DFT results

SnZnCu$_{2}$Se$_{4}$ in No. 121 by revPBE → ΔH$_{f}$ -0.36 eV/atom; vs experiment: SnZnCu2Se4 (I-4): formation enthalpy = -392 kJ/mol (calorimetry of direct synthesis from the elements)
Hg3AsS4Cl in P63mc by r²SCAN, corrected for spin-orbit coupling → ΔH$_{f}$ -0.33 eV/atom